DFT results

monoclinic PtPdFe (No. 15) was studied in r2SCAN meta-GGA, where its magnetic moment equals 1.29 Bohr magnetons per atom. Within r2SCAN meta-GGA, cubic InRhGd4 (No. 216) is found to have a N(E_F) of 0.74 per eV per atom. ZrCrAl (Amm2) was studied in r2SCAN meta-GGA, where its ΔE_f equals -0.28 eV/atom. tetragonal Bi4GaSr2 (No. 139) was studied in r2SCAN+rVV10, where its electric field gradient V_zz at Sr equals 2.09 ×10²¹ V/m², its Sr quadrupolar asymmetry parameter η_Q equals 0.58, its abs(C_Q) for Sr equals 15.4 MHz, its Sr NQR frequency ν_NQR (highest line) equals 2.49 MHz, its electric field gradient V_zz at Ga equals 3.55 ×10²¹ V/m² and its Ga quadrupolar asymmetry parameter η_Q equals 0.00. cubic Zn4Rh4Ba3 (No. 217) was studied in r2SCAN meta-GGA, where its 11 component of the elastic stiffness tensor in Voigt notation equals 106 GPa, its 12 component of the elastic stiffness tensor in Voigt notation equals 55.0 GPa and its 44 component of the elastic stiffness tensor in Voigt notation equals 36.9 GPa. MnAu2(CN)8·8H2O (P-1) was studied in HSE06 hybrid DFT, where its calculated direct band gap equals 3.59 eV and its calculated band gap with SOC equals 3.58 eV. LaBrClF (R3m) was studied in r2SCAN+rVV10 shifted to the HSE06 gap, where its refractive index in the long-wavelength limit equals 1.82, its electronic dielectric constant equals 3.31, its index of refraction n for 589 nm light equals 1.85, its static electronic birefringence equals 0.026, its optical birefringence at 589 nm equals 0.026 and its Abbe value equals 37. orthorhombic C6H12CuN2O8 (No. 43) was studied in r2SCAN+rVV10, where its magnetisation μ_0M equals 0.047 T. Within r2SCAN meta-GGA, cubic Fe20Ti3B6 (No. 225) is found to have a volume of 10.7 Å^3/atom. orthorhombic dirubidium selenate (No. 62) was studied in r2SCAN meta-GGA, where its volume equals 18.9 Å^3/atom. Experimentally, Rb2SeO4 (Pnma) has a volume of 19.18 Å³/atom (diffraction). Within HSE06 hybrid DFT, Tl2LaPuS4 (P2/m) is found to have a calculated band-gap energy of 2.45 eV. orthorhombic MnCsPO3F3 (No. 20) was studied in r2SCAN+U shifted to the HSE06 gap, where its direct optical absorption onset E_onset at 1 μm⁻¹ equals 3.17 eV, its calculated optical absorption onset relative to E_g equals 0.00 eV, its direct optical absorption onset E_onset at 10 μm⁻¹ equals 4.15 eV, its α_dir(589 nm) equals 0.00 per μm and its ideal PCE at 0.5 μm absorber thickness (direct transitions only) equals 1.8 %.